formula  symmetry  system  measured  functional  remark  result
LiBi2NbO6  R3  R3 order with 40% unlike pairs  -  GGA-PBEsol  doubtful: a label or description may not fit the structure that was computed  density 7.273 g/cm³; mean distance to the nearest neighbour 2.073 Å; lattice constant a 5.770 Å; lattice constant c 29.16 Å
Ag₃InSn₃Bi  Pmm2, No. 25  -  -  GGA-PBEsol  -  density 8.918 g/cm³; mean distance to the nearest neighbour 2.948 Å; lattice constant a 5.031 Å; lattice constant b 7.349 Å; lattice constant c 5.055 Å; mean distance from the Ag site to its 6 nearest neighbours 2.940 Å
MgGe₂O₅  Cmcm, No. 63  -  -  HSE06  -  density 4.919 g/cm³; mean distance to the nearest neighbour 1.853 Å; lattice constant a 3.585 Å; lattice constant b 9.686 Å; lattice constant c 9.704 Å; mean distance from the Ge site to its 6 nearest neighbours 1.916 Å
UGe3  Pm-3m  -  density = 10.245 g/cm³ (Cu3Au type, X-ray), a = 4.206 Å  GGA-PBEsol  -  density 10.64 g/cm³; mean distance to the nearest neighbour 2.930 Å; lattice constant a 4.143 Å; mean distance from the Ge site to its 12 nearest neighbours 2.930 Å
Cu4LiAl  C2/m  -  -  GGA-PBEsol  -  density 6.693 g/cm³; mean distance to the nearest neighbour 2.543 Å; lattice constant a 8.137 Å; lattice constant b 3.556 Å; lattice constant c 5.217 Å; β of the conventional cell 108.8 °
Mo₃Pt₂Cu₃  R32, No. 155  -  -  r²SCAN  -  density 12.47 g/cm³; mean distance to the nearest neighbour 2.545 Å; lattice constant a 7.318 Å; lattice constant c 7.482 Å; mean distance from the Pt site to its 12 nearest neighbours 2.774 Å
TaTi₃Al₈  Cm, No. 8  -  -  r²SCAN  -  density 4.751 g/cm³; mean distance to the nearest neighbour 2.714 Å; lattice constant a 7.813 Å; lattice constant b 7.976 Å; lattice constant c 6.369 Å; β of the conventional cell 107.8 °
Ru4Ni3  I4/mmm  -  -  r²SCAN  -  density 11.14 g/cm³; mean distance to the nearest neighbour 2.554 Å; lattice constant a 2.633 Å; lattice constant c 24.96 Å; mean distance from the Ni site to its 12 nearest neighbours 2.576 Å
ZnTe  P6₃/mmc, No. 194  -  ZnTe (cubic, F-43m): density = 5.67 g/cm³ (single crystal)  r²SCAN  -  density 6.763 g/cm³; mean distance to the nearest neighbour 2.872 Å; lattice constant a 4.056 Å; lattice constant c 6.653 Å; mean distance from the Zn site to its 8 nearest neighbours 2.986 Å
Mg₃SiO  Pm3̄m, No. 221  -  -  r²SCAN  -  density 2.671 g/cm³; mean distance to the nearest neighbour 2.260 Å; lattice constant a 4.174 Å; mean distance from the Mg site to its 2 nearest neighbours 2.087 Å
W₂N₃I₃  Pm, No. 6  -  -  rVV10  -  density 6.723 g/cm³; mean distance to the nearest neighbour 2.351 Å; lattice constant a 4.967 Å; lattice constant b 3.176 Å; lattice constant c 12.39 Å; β of the conventional cell 92.46 °
RhPdIn2  Fm-3m  -  -  r²SCAN  -  density 10.76 g/cm³; mean distance to the nearest neighbour 2.802 Å; lattice constant a 6.471 Å; shortest distance from Rh to another atom 2.802 Å
C₁₀H₈N₂Se₂  P2₁/c, No. 14  -  -  rVV10  -  density 2.141 g/cm³; mean distance to the nearest neighbour 1.259 Å; lattice constant a 8.910 Å; lattice constant b 6.508 Å; lattice constant c 8.887 Å; β of the conventional cell 109.0 °
rock-salt TiC  Fm-3m  -1% uniaxial strain along [110]  unstrained TiC (cubic, Fm-3m): density = 4.93 g/cm³ (293 K)  r²SCAN  -  density 4.917 g/cm³; mean distance to the nearest neighbour 2.158 Å; shortest distance from C to its first shell of neighbours 2.158 Å; longest distance from C to its first shell of neighbours 2.171 Å; mean transverse strain 0.218 %
Ba₂ScRuO₆  Fm3̄m, No. 225  -  a = 8.121 Å (powder, combined neutron and synchrotron X-ray Rietveld refinement)  HSE06  not the ground state  density 6.415 g/cm³; mean distance to the nearest neighbour 2.151 Å; lattice constant a 8.118 Å; mean distance from the Ba site to its 12 nearest neighbours 2.871 Å
Ba₂ZnAg₃Sn₄  P4̄m2, No. 115  -  -  r²SCAN  -  density 7.119 g/cm³; mean distance to the nearest neighbour 2.975 Å; lattice constant a 4.754 Å; lattice constant c 11.75 Å; mean distance from the Zn site to its 4 nearest neighbours 2.797 Å
Hf₃ZrRu₄  C2/m, No. 12  -  -  r²SCAN  -  density 12.62 g/cm³; mean distance to the nearest neighbour 2.795 Å; lattice constant a 9.157 Å; lattice constant b 6.471 Å; lattice constant c 10.24 Å; β of the conventional cell 116.6 °
Sb₂O₃  Pmmn, No. 59  -  Sb2O3 (phase not stated): density = 5670 kg/m³ (293 K)  rev-vdW-DF2  -  density 5.702 g/cm³; mean distance to the nearest neighbour 2.043 Å; lattice constant a 3.382 Å; lattice constant b 13.06 Å; lattice constant c 3.843 Å; shortest distance from Sb to another atom 2.015 Å
TiCoP  F4̄3m, No. 216  -  -  GGA-PBEsol  -  density 5.848 g/cm³; mean distance to the nearest neighbour 2.333 Å; lattice constant a 5.389 Å; mean distance from the P site to its 4 nearest neighbours 2.333 Å
LiLaRu₂O₆  P4/mmm, No. 123  -  -  r²SCAN  -  density 6.208 g/cm³; mean distance to the nearest neighbour 2.085 Å; lattice constant a 3.956 Å; lattice constant c 7.589 Å; mean distance from the Li site to its 12 nearest neighbours 2.841 Å
Lu2Pt2In  P4/mbm  -  -  GGA-PBEsol  -  density 13.94 g/cm³; mean distance to the nearest neighbour 2.830 Å; lattice constant a 7.634 Å; lattice constant c 3.495 Å; mean distance from the Lu site to its 6 nearest neighbours 2.853 Å
Mn₄Rh₄CuIr₃Si₄  P4̄3m, No. 215  -  -  GGA-PBEsol  -  density 11.12 g/cm³; mean distance to the nearest neighbour 2.531 Å; lattice constant a 5.912 Å; mean distance from the Cu site to its 8 nearest neighbours 2.529 Å
double perovskite Cs₂AgAsCl₆  -  -  -  GGA-PBEsol  -  density 4.032 g/cm³; mean distance to the nearest neighbour 2.741 Å; lattice constant a 10.29 Å; mean distance from the As site to its 6 nearest neighbours 2.498 Å
Au5Al3  Cmmm  -  -  r²SCAN  -  density 13.48 g/cm³; mean distance to the nearest neighbour 2.718 Å; lattice constant a 6.879 Å; lattice constant b 8.723 Å; lattice constant c 4.377 Å; mean distance from the Au site to its first shell of neighbours 2.893 Å
GePb₁₀C₃  R3m, No. 160  -  -  rev-vdW-DF2  -  density 9.404 g/cm³; mean distance to the nearest neighbour 2.673 Å; lattice constant a 3.686 Å; lattice constant c 98.16 Å; mean distance from the Pb site to its first shell of neighbours 3.163 Å
L12 FePd3  Pm-3m  -0.8% uniaxial strain along [110]  -  GGA-PBEsol  -  density 11.11 g/cm³; mean distance to the nearest neighbour 2.688 Å; shortest distance from Pd to its first shell of neighbours 2.688 Å; longest distance from Pd to its first shell of neighbours 2.711 Å; mean transverse strain 0.246 %
Pt₃PdIn₂  P4/mmm, No. 123  -  -  GGA-PBEsol  -  density 15.53 g/cm³; mean distance to the nearest neighbour 2.786 Å; lattice constant a 2.979 Å; mean distance from the Pd site to its 12 nearest neighbours 2.840 Å
Ti₃Si₅C₈  P3m1, No. 156  -  -  rev-vdW-DF2  -  density 3.442 g/cm³; mean distance to the nearest neighbour 1.870 Å; lattice constant a 2.902 Å; lattice constant c 25.15 Å; mean distance from the Ti site to its first shell of neighbours 2.225 Å
HfRu2Cu  P4/mmm  -  -  r²SCAN  -  density 12.66 g/cm³; mean distance to the nearest neighbour 2.726 Å; lattice constant a 3.923 Å; lattice constant c 3.786 Å; mean distance from the Ru site to its 12 nearest neighbours 2.742 Å
Ti4Pt2Si3Ge  Amm2  -  -  r²SCAN  -  density 8.207 g/cm³; mean distance to the nearest neighbour 2.453 Å; lattice constant a 3.827 Å; lattice constant b 8.863 Å; lattice constant c 8.812 Å; mean distance from the Pt site to its 4 nearest neighbours 2.442 Å
zincblende SiGe  -  -1.2% uniaxial strain along [001]  -  HSE06  -  density 3.933 g/cm³; mean distance to the nearest neighbour 2.399 Å; shortest distance from Si to its first shell of neighbours 2.399 Å; longest distance from Si to its first shell of neighbours 2.399 Å; mean transverse strain 0.323 %
HfTiVTe6  P3m1  -  -  r2SCAN+D3(BJ)  -  density 6.960 g/cm³; mean distance to the nearest neighbour 2.785 Å; lattice constant a 3.828 Å; lattice constant c 19.61 Å; mean distance from the Te site to its 3 nearest neighbours 2.786 Å